Simulation summary

IrC [No. 194], cell parameters taken from IrB by DFT (PBEsol) (remark: doubtful; without LO-TO splitting) -> top zone-centre optical mode 105 cm^-1
hexagonal perovskite Ba5Ta4O15, +3% equibiaxial strain in (0001), other strain components zero by DFT (PBEsol) (remark: without LO-TO splitting) -> top zone-centre optical mode 816 cm^-1
TiZn2Si [No. 123], ε_biax = -1% in the (001) plane by MACE-MPA-0 (machine-learned potential) (remark: without LO-TO splitting) -> top zone-centre optical mode 319 cm^-1
ordered Cd0.8Hg0.2Se [No. 160] by Stillinger-Weber (force field) (remark: without LO-TO splitting) -> top zone-centre optical mode 258 cm^-1
TeOCl2 [Pca21] by r²SCAN+D3(BJ) (remark: doubtful: it relaxed to a cell whose proportions differ from the given one's by over 8%; without LO-TO splitting) -> top zone-centre optical mode 735 cm^-1
zircon-type LuPO4 [I41/amd] by DFT (r2SCAN) (remark: without LO-TO splitting) -> top zone-centre optical mode 1068 cm^-1 [lab value: highest zone-centre phonon 1069 cm⁻¹ (single crystal, polarized micro-Raman at room temperature)]
4H-SnS2 [P63mc], at 4 GPa by r²SCAN+D3(BJ) (remark: without LO-TO splitting) -> top zone-centre optical mode 378 cm^-1 [lab value: SnS2 (P-3m1) at ambient pressure: highest zone-centre phonon 339 cm⁻¹ (single crystal, room-temperature far-infrared reflectivity)]
Sc4NS3 [No. 65] by hybrid DFT (HSE06) (remark: without LO-TO splitting) -> top zone-centre optical mode 413 cm^-1
Mg4LaAg [No. 123] by WC (remark: without LO-TO splitting) -> top zone-centre optical mode 261 cm^-1
La4As [No. 221] by hybrid DFT (HSE06) (remark: without LO-TO splitting) -> top zone-centre optical mode 201 cm^-1
barium aluminum tantalate [No. 123] by DFT (PBEsol) (remark: without LO-TO splitting) -> top zone-centre optical mode 707 cm^-1
Pb2CuZnO4 [No. 123] by SevenNet-l3i5 (machine-learned potential) (remark: without LO-TO splitting) -> top zone-centre optical mode 717 cm^-1
B33 HfNi [No. 63] by PET-OMAD-S (machine-learned potential) (remark: without LO-TO splitting) -> top zone-centre optical mode 219 cm^-1
cubic double perovskite strontium aluminum tantalate by DFT (LDA) (remark: without LO-TO splitting) -> top zone-centre optical mode 881 cm^-1
ordered Mg0.4Zn0.6S [No. 44] by DFT (r2SCAN) (remark: without LO-TO splitting) -> top zone-centre optical mode 372 cm^-1
RbCa2Cl5 [No. 71], at 1.5 gigapascals by DFT (r2SCAN) (remark: without LO-TO splitting) -> top zone-centre optical mode 277 cm^-1
Rb3AgTe [P63/m], on the lattice of Cs3AgTe by DFT (PBEsol) (remark: without LO-TO splitting) -> top zone-centre optical mode 153 cm^-1
CdInSbTe [No. 160] by PET-OMat-S (machine-learned potential) (remark: without LO-TO splitting) -> top zone-centre optical mode 164 cm^-1
AgZnAsO4 [I-4], +1.5% biaxial strain in the (001) plane, other dimensions held by DFT (r2SCAN) (remark: without LO-TO splitting) -> top zone-centre optical mode 824 cm^-1
TaMo5 [No. 65] by PET-OMat-S (machine-learned potential) (remark: without LO-TO splitting) -> top zone-centre optical mode 257 cm^-1
Y2InSbO7 [Ama2] by DFT (PBEsol) (remark: without LO-TO splitting) -> top zone-centre optical mode 780 cm^-1
TaNbSi2As2 [P4mm] by hybrid DFT (HSE06) (remark: without LO-TO splitting) -> top zone-centre optical mode 426 cm^-1
Sc3Ga [No. 139] by PET-OMat-S (machine-learned potential) (remark: without LO-TO splitting) -> top zone-centre optical mode 252 cm^-1
BaCaZn [No. 129] by hybrid DFT (HSE06) (remark: without LO-TO splitting) -> top zone-centre optical mode 160 cm^-1
PtCu3 [C2/m], on the lattice of PtAu3 by DFT (r2SCAN) (remark: without LO-TO splitting) -> top zone-centre optical mode 117 cm^-1
ordered Cd0.75Zn0.25S0.25Te0.75 [No. 160], ε_biax = -3% in the (11-20) plane by hybrid DFT (HSE06) (remark: without LO-TO splitting) -> top zone-centre optical mode 282 cm^-1
Nb2Zn [No. 129] by hybrid DFT (HSE06) (remark: without LO-TO splitting) -> top zone-centre optical mode 219 cm^-1
SrLiSb [No. 187] by PET-OMat-S (machine-learned potential) (remark: without LO-TO splitting) -> top zone-centre optical mode 369 cm^-1
ordered Ga1.5Al1.5NAs2 [No. 156] by DFT (r2SCAN) (remark: without LO-TO splitting) -> top zone-centre optical mode 692 cm^-1
ordered Ba0.5Sr0.5SnTe2 [No. 10] by DFT (PBEsol) (remark: without LO-TO splitting) -> top zone-centre optical mode 129 cm^-1
SrAlF6 [Fm-3m] by hybrid DFT (HSE06) (remark: without LO-TO splitting) -> top zone-centre optical mode 580 cm^-1
wurtzite cadmium(II) telluride [No. 186], uniaxial strain ε = +0.5% along [0001] by hybrid DFT (HSE06) (remark: without LO-TO splitting) -> top zone-centre optical mode 140 cm^-1 [lab value: unstrained CdTe (F-43m): highest zone-centre phonon 141 cm⁻¹ (Raman scattering)]